Calculated properties

ZnSeO3 (space group Pbca, no. 61) by LAK → V/N 13.8 Å^3/atom; vs experiment: volume 13.40 Å³/atom (diffraction)
orthorhombic I by optB86b-vdW → V/N 40.0 Å^3/atom; vs experiment: volume 41.15 Å³/atom (100 K, diffraction)
A15 Nb3Ir by HSE06 → lattice parameter a 5.130 angstrom; vs experiment: a = 5.135 Å (A15)
Na2In2GeSe6 (space group Cc, no. 9), lattice parameters and atomic positions from r2SCAN+rVV10 by G₀W₀@HSE06 → calculated VBM–CBM gap 3.20 eV; vs experiment: optical gap 2.47 eV (at an unstated temperature)